Ge3Si (space group C2/m), -2% biaxial strain in the (001) plane by PET-MAD-S 1.6 (machine-learned potential) (remark: without LO-TO splitting) -> highest Γ-point phonon frequency 483 cm⁻¹
calcium nitride hydride (space group P-3m1, no. 164) by LDA -> volume per atom 15.1 Å³ per atom; vs experiment: Ca2NH (Fd-3m): volume = 16.28 Å³/atom (293 K, diffraction)
CdPbSSe (space group R3m, no. 160), +2% biaxial strain in the (10-10) plane, other dimensions held by rev-vdW-DF2 -> strain energy per atom 7.620 meV atom⁻¹, ⟨σ∥⟩ (tension positive) 2.215 GPa
CaHfTa2O8 (space group P2, no. 3) by PBE -> enthalpy of formation -3.14 eV/atom